compound  space group  case  measured  method  remark  result
Cd5Se4Te  I-4m2  -  CdSe0.8Te0.2 (alloy, P63mc): band gap = 1.56 eV (film, optical absorption)  HSE06 hybrid DFT  -  theoretical band gap 1.3 eV
AuInSn3  No. 9  -  -  revPBE  doubtful: it includes the strain energy of another functional's geometry  energy of formation -0.1 eV/atom
Co4FePt3  No. 139  -  -  PET-OMat-S (machine-learned potential)  -  shear modulus (Hill average) 95.29 GPa; Young's modulus (Hill average) 236.6 GPa; elastic constant C11 336.0 GPa; elastic constant C12 45.67 GPa; elastic constant C13 102.7 GPa; elastic constant C33 210.1 GPa
AlFePtRh  No. 47  3 GPa  -  optB88-vdW  -  net moment 0.9 μB/atom
beta-N4Si3  No. 176  -1% [1-100] uniaxial strain  -  GFN1-xTB (tight binding)  -  energy relative to the unstrained cell 0.816 meV/atom; uniaxial stress, positive in tension -2.289 GPa
δ-MoN  No. 186  biaxial ε∥ = -2.4%, (0001) plane  unstrained MoN (hexagonal, ordered, P63mc): band gap = 0 eV (a metal, no gap)  GGA-PBE  -  theoretical band gap 0.0 eV
wurtzite AlN  No. 186  -  shear modulus = 131 GPa (ceramic, average over several tests, plate impact tests), Young's modulus = 330 GPa (hexagonal), C11 = 410 GPa (wurtzite, 300 K), C12 = 140 GPa (hexagonal, single crystal, extracted by fitting measured SAW data, surface acoustic wave velocities)  r2SCAN meta-GGA  -  hole mass (harmonic mean over directions) 0.705 m_e; shear modulus (Hill average) 134.0 GPa; Young's modulus (Hill average) 332.1 GPa; elastic constant C11 412.3 GPa; elastic constant C12 139.8 GPa
Pt6Si6Ti  No. 191  10 GPa  -  GGA-PBEsol  -  volume 14 Å³/atom